orthorhombic SrLaAl6 [Amm2] by r²SCAN → cell volume per atom 23.2 Å3/atom
GaAs, doped with 10^18.8 cm⁻³ Be, grown at 600 °C with anion share 0.6 by our DFT code (r2SCAN) (remark: an upper limit) → log10(compensating charge concentration [cm^-3]) 12
Ge grown at 400 °C and doped with Al to 10^18.9 cm⁻³ by our DFT code (r2SCAN) (remark: in holes, at the solubility limit) → base-10 logarithm of the doping limit per cm³ 20.42
monoclinic Cs2BeO2 [P21/c] by r2SCAN+rVV10 → density 4.80 g/cc, decomposition energy (negative if stable) 12 meV/atom, energy of cohesion 4.24 eV atom⁻¹
NbN/HfO2/SiO2 heterostructure (t_HfO2 = 1.4 nm, t_SiO2 = 0.8 nm) containing 3 O-plane N, 4 contact-plane Hf and 4 second-plane C by PBEsol interface lineup with HSE06 oxide band edges → metal gate EWF 3.81 eV
Si grown at 775 °C and doped with B to 10^20.02 cm⁻³ by VASP (PBEsol) (remark: an upper limit) → log10(compensating charge concentration [cm^-3]) 12
tetragonal SrHf2Pd2 [I4/mmm], (001) face by r²SCAN → E_vac − EF 2.15 eV
cubic Ba2BiInO6 [Fm-3m] by r²SCAN → magnetic moment per atom 0.00 Bohr magnetons per atom
orthorhombic LiBaSb [Pnma] by HSE → calculated minimum direct band gap 1.03 eV
UPt3 [P63/mmc] by r²SCAN → cell volume per atom 17.8 Å3/atom [measured: volume 17.62 Å³/atom (diffraction)]
orthorhombic CaSeO4 [Cmce] by r²SCAN → cell volume per atom 13.8 Å3/atom
tetragonal NaHf4P5 [I4/m], (001) face by r²SCAN → surface formation energy 0.69 J m⁻²
orthorhombic CsCuO [Cmcm] by r2SCAN+rVV10 → cell volume per atom 25.2 Å3/atom [measured: volume 25.60 Å³/atom (diffraction)]
cubic Au2Bi [Fd-3m] by r2SCAN+rVV10 → ΔHf 0.01 eV atom⁻¹
ottemannite Sn2S3 by r2SCAN+rVV10 → magnetic moment per atom 0.00 Bohr magnetons per atom
rhombohedral BaInSiH [R3m] by r2SCAN+rVV10 → cell volume per atom 23.8 Å3/atom